* carbon (C) (Fd-3m, cubic), +3.6% biaxial strain in the (001) plane, other dimensions held: PBE lowest Γ-point phonon frequency excluding acoustic modes (imaginary reported as negative) 1211 cm^-1
* In (I4/mmm): MACE-MPA-0 (machine-learned potential) (remark: doubtful) V/N 27.2 Å³ per atom; vs measured: volume = 26.02 Å³/atom (diffraction)